{"compound": "orthorhombic SrScSi₄", "space_group": "No. 55", "method": "r2SCAN", "interband ε2 (3 eV)": 10, "interband ε2 (5 eV)": 8.7}
{"compound": "tetragonal La₂PdAl₇", "space_group": "No. 109", "method": "r2SCAN", "electrons per atom (filled shells, La 5d)": 2.3, "band centre from the Fermi level (filled shells, La 5d) [eV]": -2.29, "electrons per atom (filled shells, La 4f)": 0.1, "band centre from the Fermi level (filled shells, La 4f) [eV]": -1.77, "electrons per atom (filled shells, Pd 4d)": 9.3, "band centre from the Fermi level (filled shells, Pd 4d) [eV]": -4.05}
{"compound": "HfS2", "space_group": "P63/mmc", "method": "r²SCAN+rVV10", "electron effective mass [m_e]": 0.53}
{"compound": "monoclinic Cu₅Te₆", "space_group": "No. 12", "method": "r2SCAN", "width of hyperbolic range [eV]": 0.00, "mean interband ε2 from 800 to 2500 nm": 52}
{"compound": "6H-perovskite Ba₃InRu₂O₉", "method": "r2SCAN", "distance to the next valence band of its spin [eV]": 0.21}
{"compound": "orthorhombic CsK₂MgF₅", "space_group": "No. 71", "method": "r2SCAN", "quadrupole coupling size (K) [MHz]": 2.24, "highest NQR line (K) [MHz]": 1.16, "field gradient Vzz (Mg) [×10²¹ V/m²]": -0.46, "field gradient's asymmetry (Mg)": 0.91, "quadrupole coupling size (Mg) [MHz]": 2.20, "highest NQR line (Mg) [MHz]": 0.591}
{"compound": "BaCu2S2", "space_group": "P-3m1", "method": "HSE06", "theoretical band gap [eV]": 1.85, "experiment": "BaCu2S2 (α, Pnma): band gap = 2.3 eV"}
{"compound": "C14 Laves phase DyRe₂", "method": "r2SCAN", "interband ε2 (0.5 eV)": 73, "interband ε2 (0.75 eV)": 74, "interband ε2 (1 eV)": 51, "interband ε2 (1.25 eV)": 49, "interband ε2 (1.5 eV)": 39, "interband ε2 (2 eV)": 27}
{"compound": "CdMnPuO6", "space_group": "P-31c", "method": "r²SCAN+U", "electrons per atom (filled shells, Cd 4d)": 9.9, "band centre from the valence band top (filled shells, Cd 4d) [eV]": -6.78, "electrons per atom (filled shells, Mn 3d)": 4.8, "band centre from the valence band top (filled shells, Mn 3d) [eV]": -4.27, "electrons per atom (filled shells, Pu 6d)": 1.5, "band centre from the valence band top (filled shells, Pu 6d) [eV]": -4.08}
{"compound": "CuSn(PO4)2", "space_group": "P21/m", "method": "r2SCAN", "shear modulus [GPa]": 38.4, "Young's modulus [GPa]": 85.4, "Poisson ratio": 0.11, "density [g/cm³]": 4.27, "hydrostatic bulk modulus [GPa]": 34.8, "universal anisotropy index": 2.1}
{"compound": "cubic HfIrPdGa", "space_group": "No. 216", "method": "r2SCAN", "unscreened plasma energy of free electrons [eV]": 4.90, "lowest plasmon [eV]": 14.95, "sunlight absorbed by an opaque piece [%]": 45, "daylight through a 10 nm film [%]": 34, "mean interband ε2 from 800 to 2500 nm": 35}
{"compound": "Sr3Po2Se", "space_group": "P-3m1", "method": "r²SCAN+rVV10", "electron effective mass [m_e]": 0.37}
{"compound": "monoclinic Y₂ScSb₃", "space_group": "No. 12", "method": "r²SCAN+rVV10", "unscreened plasma energy of free electrons [eV]": 2.40, "lowest plasmon [eV]": 15.14, "sunlight absorbed by an opaque piece [%]": 58, "daylight through a 10 nm film [%]": 33, "width of hyperbolic range [eV]": 0.00, "mean interband ε2 from 800 to 2500 nm": 9.4}
{"compound": "monoclinic Cs₃La₂YO₆", "space_group": "No. 12", "method": "r2SCAN", "electron mass (along b) [m_e]": 0.46, "electron mass (at 2° from a) [m_e]": 0.47, "electron mass (at 2° from the normal to the ab plane) [m_e]": 0.77}
{"compound": "tetragonal TiVAu", "space_group": "No. 129", "method": "r²SCAN with spin–orbit coupling", "magnetic anisotropy constant [MJ/m³]": -1.54, "magnetic anisotropy energy [meV per magnetic atom]": -0.47}
{"compound": "rhombohedral Sc₄RuInGa₂", "space_group": "No. 166", "method": "r2SCAN", "unscreened plasma energy of free electrons [eV]": 3.13, "lowest plasmon [eV]": 13.73, "sunlight absorbed by an opaque piece [%]": 45, "daylight through a 10 nm film [%]": 25, "width of hyperbolic range [eV]": 0.00, "mean interband ε2 from 800 to 2500 nm": 36}
{"compound": "C12H22BN", "space_group": "P21", "method": "r²SCAN+rVV10", "mean Bader charge (C) [e]": 0.07, "mean Bader charge (H) [e]": -0.07, "mean Bader charge (B) [e]": 1.92, "mean Bader charge (N) [e]": -1.16}
{"compound": "hexagonal Ti₄ZnC₃", "space_group": "No. 194", "method": "r2SCAN", "elastic constant (C11) [GPa]": 391, "elastic constant (C12) [GPa]": 95.8, "elastic constant (C13) [GPa]": 71.7, "elastic constant (C33) [GPa]": 296, "elastic constant (C44) [GPa]": 88.0}
{"compound": "MgCrP2O7", "space_group": "P-1", "method": "r²SCAN+U", "elastic constant (C44) [GPa]": 34.2, "elastic constant (C55) [GPa]": 25.2, "elastic constant (C66) [GPa]": 57.2, "elastic constant (C14) [GPa]": 6.9, "elastic constant (C15) [GPa]": -15.6, "elastic constant (C16) [GPa]": -3.1}
{"compound": "tetragonal Zr₁₂InSn₃", "space_group": "No. 123", "method": "r2SCAN", "mean Bader basin volume (Zr) [Å³]": 19.7, "mean Bader basin volume (In) [Å³]": 28.7, "mean Bader basin volume (Sn) [Å³]": 30.4}
{"compound": "SrEuTiO4", "space_group": "I4mm", "method": "r2SCAN", "electrons per atom (filled shells, Eu 5d)": 0.9, "band centre from the valence band top (filled shells, Eu 5d) [eV]": -4.90, "electrons per atom (filled shells, Eu 4f)": 6.8, "band centre from the valence band top (filled shells, Eu 4f) [eV]": -0.13, "electrons per atom (filled shells, Ti 3d)": 2.0, "band centre from the valence band top (filled shells, Ti 3d) [eV]": -5.77}
{"compound": "NdRuSi3", "space_group": "I4mm", "method": "r2SCAN", "nearest neighbours (Ru–Si) [Å]": 2.34, "nearest neighbours (Nd–Si) [Å]": 3.08}
{"compound": "Ba3PTe", "space_group": "P21/m", "method": "HSE06", "theoretical band gap [eV]": 0.00}
{"compound": "Ba2LaAg3O6", "space_group": "P4/mmm", "method": "r2SCAN", "unscreened plasma energy of free electrons [eV]": 3.14, "least unscreened plasma energy over polarisations [eV]": 0.31, "lowest plasmon [eV]": 1.80, "interband onset [eV]": 1.32, "width of clear window above plasmon [eV]": 0.00, "sunlight absorbed by an opaque piece [%]": 70}
{"compound": "monoclinic LiTl₂PaSe₄", "space_group": "No. 10", "method": "r²SCAN+rVV10 shifted to the HSE06 gap", "refractive index at long wavelengths": 2.78, "electronic permittivity": 7.70, "refractive index at 589 nm": 3.11, "birefringence at long wavelengths": 0.328, "birefringence at 589 nm": 0.458, "onset of direct absorption at 1 per μm [eV]": 2.32}
{"compound": "tetragonal Ba₂Mg₄Zn₃Al", "space_group": "No. 115", "method": "r2SCAN", "field gradient Vzz (Ba) [×10²¹ V/m²]": -1.25, "field gradient's asymmetry (Ba)": 0.34, "quadrupole coupling size (Ba) [MHz]": 7.15, "highest NQR line (Ba) [MHz]": 3.64, "field gradient Vzz (Al) [×10²¹ V/m²]": -2.21, "field gradient's asymmetry (Al)": 0.00}
{"compound": "Na4BiSb3Te8", "space_group": "R-3m", "method": "r²SCAN+rVV10", "theoretical band gap [eV]": 1.06}
{"compound": "cubic bismuth", "space_group": "No. 229", "method": "r²SCAN+rVV10", "shear modulus [GPa]": 17.3, "Young's modulus [GPa]": 47.4, "Poisson ratio": 0.37, "density [g/cm³]": 11.4, "hydrostatic bulk modulus [GPa]": 59.8, "universal anisotropy index": 0.86, "experiment": "Bi (R-3m): shear modulus = 12 GPa, Young's modulus = 31.9 GPa (293 K), Poisson's ratio = 0.33 (polycrystal, 295 K), bulk modulus = 31 GPa (polycrystal); Bi (trigonal, R-3m): density = 9.75 g/cm³ (298 K)"}
{"compound": "tetragonal Y₂Cu₄AlGe₃", "space_group": "No. 115", "method": "r2SCAN", "interband ε2 (3 eV)": 13, "interband ε2 (5 eV)": 9.0}
{"compound": "triclinic strontium iodate", "space_group": "No. 2", "method": "r2SCAN", "gap slope with pressure [meV/GPa]": -65.2, "theoretical gap slope with log volume [eV]": 2.45, "theoretical least direct gap slope with log volume [eV]": 2.18, "hydrostatic bulk modulus [GPa]": 37.6}
{"compound": "tetragonal Ca₂Pt₃AuSi₄", "space_group": "No. 115", "method": "r2SCAN", "states at the Fermi level per eV per atom of its element (Ca 3d)": 0.33, "states at the Fermi level per eV per atom of its element (Pt 5d)": 0.24, "states at the Fermi level per eV per atom of its element (Au 5d)": 0.14, "states at the Fermi level per eV per atom of its element (Si 3p)": 0.40}
{"compound": "monoclinic Rb₃BrClF", "space_group": "No. 11", "method": "r²SCAN+rVV10", "electron effective mass [m_e]": 0.43}